DFT results

Formula, Space group, Theory, Result, expt.
LuSBr, No. 59, DFT-PBE, net magnetic moment μ 0.00 μB/atom, -
ThMnSi, No. 62, "r2SCAN with spin-orbit coupling, self-consistent", "magnetic anisotropy constant K (r²SCAN, self-consistent) 1.30 MJ/m³; MCA energy per magnetic atom calculated self-consistently with r²SCAN 0.500 meV", -
Os2Be, No. 139, DFT-PBE, mass per unit volume 17.80 g cm⁻³; energy relative to the most stable decomposition products 14 meV/atom; E_coh 6.96 eV atom⁻¹; electronic density of states at the Fermi level N(EF) 0.61 per eV per atom, -
Li2WO4·H2O, No. 13, G0W0 with the Bethe-Salpeter equation (from r2SCAN), calculated optical gap E_opt from G_0W_0 plus the Bethe-Salpeter equation 4.35 eV; lowest G₀W₀-BSE excitation energy at Q = 0 4.40 eV; calculated Eb of the optical-gap exciton 1.86 eV, -
K3TaSe5, No. 176, r2SCAN+rVV10, net magnetic moment μ 0.00 μB/atom, -
Ca2Ru2O7, Fd-3m, a test of r2SCAN's magnetic order (no splitting calculated), HSE06-calculated average altermagnetic (AM) splitting of opposite-spin bands 0.000 eV, -
aluminum oxyhydroxide (AlO(OH)), No. 31, DFT-HSE06, calculated min. direct gap 7.88 eV; mass per unit volume 3.53 g cm⁻³; energy relative to the most stable decomposition products 38 meV/atom, density = 3.533 g/cm³ (δ)
C2H7As, Cmc21, r2SCAN+D4, lattice energy UL 30.3 kJ/mol, -
YCd4O(BO3)3, No. 8, DFT-r2SCAN, cell volume per atom 11.9 Å³/atom, "volume = 11.94 Å³/atom (293 K, diffraction)"
Mg2Hf7Os3Rh6, No. 164, DFT-PBE, cell volume per atom 17.0 Å³/atom, -
spinel NiFe2O4, Fd-3m, DFT-r2SCAN, E_form -1.41 eV atom⁻¹, formation enthalpy = -258.1 kcal/mol (trevorite)
BeFe2Se4, No. 82, r2SCAN+rVV10, cell volume per atom 21.6 Å³/atom, -